DFT results

At the G0W0+BSE level, trigonal F2 N2 O6 Ti1 (space group P3̄m1) shows a binding energy of the first direct exciton of 0.708 eV.

In experiments on unstrained MgTa2O6 (P42/mnm), the refractive index is 2.07 (in the basal plane, direct focusing in a polarizing microscope). At the HSE06+BSE level, trirutile MgTa₂O₆ (+1.5% uniaxial strain along [110]) shows a binding energy of the first direct exciton of 0.443 eV and a BSE refractive index at 589 nm of 2.319.

At the HSE06+BSE level, POI3 (space group Pmn21) (+1.5% uniaxial strain along [001]) shows a binding energy of the first direct exciton of 1.686 eV and an energy of the first bright exciton of 2.356 eV.

According to HSE06+BSE, HgB2C8N8 (space group P-3m1) (at 1.5 GPa) has a binding energy of the first direct exciton of 1.770 eV, an energy of the first bright exciton of 5.511 eV and a BSE refractive index at 589 nm of 1.669.

At the G0W0+BSE level, hexagonal LiO (space group P6₃/mmc) shows a binding energy of the first direct exciton of 2.551 eV, an energy of the first bright exciton of 4.176 eV and a BSE refractive index at 589 nm of 1.606.

According to HSE06+BSE, trigonal Ca1 H2 S2 (space group P3̄m1) has a binding energy of the first direct exciton of 1.006 eV, an energy of the first bright exciton of 4.127 eV and a BSE refractive index at 589 nm of 2.041.

At the HSE06+BSE level, hexagonal Rb1 Se2 Yb1 (space group P6₃/mmc) shows a binding energy of the first direct exciton of 0.469 eV and a BSE refractive index at 589 nm of 2.601.

According to HSE06+BSE, monoclinic Ca2 O7 Ta2 (space group C2/m) has a binding energy of the first direct exciton of 1.647 eV, an energy of the first bright exciton of 4.860 eV and a BSE refractive index at 589 nm of 1.922.

In the lab, Ge4 O9 Pb1 (otjisumeite) shows a refractive index of 1.943 (single crystal, at 589 nm, greatest principal value). At the G0W0+BSE level, monoclinic Ge4 O9 Pb1 (space group C2) shows a binding energy of the first direct exciton of 0.827 eV, an energy of the first bright exciton of 4.767 eV and a BSE refractive index at 589 nm of 2.046.

At the HSE06+BSE level, CsO2Cl (space group Cmcm) (-3% biaxial strain in the (100) plane) shows a binding energy of the first direct exciton of 3.193 eV.

According to HSE06+BSE, C5H12O4 (space group I-4) has a binding energy of the first direct exciton of 1.531 eV, an energy of the first bright exciton of 5.451 eV and a BSE refractive index at 589 nm of 1.643.

At the HSE06+BSE level, SrCaV2O7 (space group C2) shows a binding energy of the first direct exciton of 2.238 eV, an energy of the first bright exciton of 3.472 eV and a BSE refractive index at 589 nm of 1.957.

According to HSE06+BSE, YLuTi2O7 (space group C2) (remark: doubtful) has a binding energy of the first direct exciton of 1.173 eV, an energy of the first bright exciton of 4.468 eV and a BSE refractive index at 589 nm of 2.075.

At the HSE06+BSE level, monoclinic C₁₀H₆Ga₂F₄N₄ (space group C2/m) (-1.5% uniaxial strain along [001]) shows a binding energy of the first direct exciton of 1.425 eV, an energy of the first bright exciton of 3.626 eV and a BSE refractive index at 589 nm of 1.841.

According to G0W0+BSE, HfSiO4 (space group F-43m) has a binding energy of the first direct exciton of 1.312 eV and a BSE refractive index at 589 nm of 1.493.

At the HSE06+BSE level, AlSCl (space group R3m) (+1.6% uniaxial strain along [11-20]) shows a binding energy of the first direct exciton of 0.533 eV, an energy of the first bright exciton of 4.473 eV, a lowest photon energy hν with α ≥ 10 μm⁻¹ of 4.402 eV, a R(589 nm) of 12.65 % and an optical constant n at 589 nm of 2.104.